Calculated properties

Formula & Symmetry & Case & Method & Theoretical E$_{gap}$ [eV] & experiment \\
\hline
tetragonal AuInAs$_{2}$ & P4/mmm, no. 123 & - & SCAN & 0.00 & - \\
rhombohedral Ga$_{2}$Al$_{3}$As$_{3}$Sb$_{2}$ & R3m, no. 160 & - & GGA-PBEsol & 0.00 & - \\
orthorhombic SnGeSe$_{2}$ & Pmc2$_{1}$, no. 26 & -4.5% axial strain along [100] at fixed cross-section & HSE06@PBE & 0.83 & - \\
trigonal Sn$_{5}$S$_{8}$Se$_{2}$ & P$\bar{3}$m1, no. 164 & ordered, space group P$\bar{3}$m1, 20% unlike pairs & PBE+D3(BJ) & 0.80 & SnS1.6Se0.4 (alloy, P-3m1): band gap 1.9 eV (300 K, piezoreflectance) \\
tetragonal ScTaO$_{4}$ & P$\bar{4}$m2, no. 115 & - & DFT-LDA & 2.48 & - \\
trigonal AlGaN$_{2}$ & P3m1, no. 156 & biaxially strained by -3% in the (11$\bar{2}$0) plane & GW (G0W0@PBE) & 4.54 & - \\
MgO & F-43m & - & PBE0 & 5.90 & MgO (Fm-3m): band gap 7.77 eV (reflectance) \\
cubic EuTe & Fm$\bar{3}$m, no. 225 & - & r2SCAN+D4 & 0.00 & optical gap 2.0 eV (NaCl structure, 300 K, absorption edge, optical absorption) \\
orthorhombic Zr$_{2}$MoRu$_{3}$Si$_{3}$ & Amm2, no. 38 & under uniaxial strain of +2% in the [100] direction & r2SCAN+rVV10 & 0.00 & - \\
Th2CeO6 & Immm & -1.6% uniaxial strain along [001] & r2SCANh & 3.10 & - \\
trigonal Y$_{2}$CdSe$_{4}$ & P3m1, no. 156 & at 1.5 GPa & HSE & 0.90 & - \\
Sr3ScNbO7 & I4mm & on the lattice of Sr3GaNbO7 & GGA-PBEsol & 0.38 & - \\
orthorhombic WMoRu$_{5}$Ir & Amm2, no. 38 & - & SCAN & 0.00 & - \\
tetragonal Fe$_{5}$Co$_{2}$Ni$_{3}$ & P4/mmm, no. 123 & under +3.38% shear between [001] and [110] & DFT-LDA & 0.00 & - \\
cubic Fe$_{4}$N & Pm$\bar{3}$m, no. 221 & - & rSCAN & 0.00 & - \\
trigonal In$_{3}$Ga$_{5}$P$_{8}$ & P3m1, no. 156 & - & HSE06@PBE & 1.34 & - \\